BiSbTe2Se, sheet; HSE06@PBE; calculated E_gap 1.30 eV
Sn₃PbTe₄ (Pm3̄m); hybrid DFT (HSE06); calculated E_gap 0.39 eV
CdZnTe2 (P3m1); PBE0@PBE; calculated E_gap 2.13 eV
ordered Sn₀.₂₅Si₀.₇₅ (C2/m); DFT-PBEsol (remark: doubtful: the gap is so narrow that the bands may be crossed or inverted); calculated E_gap 0.10 eV
BiSb3Te6 (Pm); HSE06+D3(BJ); calculated E_gap 0.25 eV [experimental value: BiSb3Te6 (alloy, R-3m): band gap 0.17 eV (FTIR absorption edge)]
(010)-oriented orthorhombic cesium lead bromide surface, 6.8 Å thick layer; hybrid DFT (HSE06); calculated E_gap 4.42 eV
(001)-oriented B20 chromium monosilicide surface, 4.5 Å thick layer; DFT (LDA) (remark: doubtful); calculated E_gap 0.00 eV [experimental value: bulk CrSi (P213): band gap 0 eV (metallic, no gap)]
ordered Ta₀.₅Nb₀.₅WSi₄ (P1̄); AM05; calculated E_gap 0.00 eV
InSc₂N₃ (Amm2); rSCAN; calculated E_gap 1.51 eV
CaCl₂ (calcium chloride) (Fm3̄m), (110)-oriented surface, 4.7 Å thick layer; HSEsol; calculated E_gap 5.96 eV [experimental value: bulk CaCl2 (Pnnm): band gap 10.5 eV (single crystal, XPS and quantum yield)]
(112̄0)-oriented HCdOCl surface (P6₃mc), 3.7 Å thick layer; HSE06@PBE; calculated E_gap 5.05 eV
(101̄0)-oriented wurtzite beryllium oxide surface, 7.0 Å thick layer; DFT (LDA); calculated E_gap 5.69 eV [experimental value: bulk BeO (P63mc): band gap 10.59 eV (ground-state structure, not zinc-blende; at Γ)]
2H-gallium(II) sulfide, nanosheet, 2 layers thick; DFT-PBE; calculated E_gap 2.08 eV [experimental value: GaS (beta-GaS, hexagonal layered, P63/mmc): band gap 2.44 eV (few layers, 10.3 nm, spectroscopic imaging ellipsometry)]
ordered CdTe₀.₅Se₀.₅ (P4̄m2); PBE0@PBE; calculated E_gap 1.82 eV
ordered Mg₀.₃₇₅Hg₀.₁₂₅Zn₀.₅S (R3m); DFT (r2SCAN); calculated E_gap 2.30 eV
epsilon-indium monoselenide (P6̄m2), nanosheet, 3 layers thick; LDA (VWN); calculated E_gap 0.59 eV [experimental value: InSe (P-6m2): optical gap 1.9 eV (film, 2 layers, 300 K, photoluminescence)]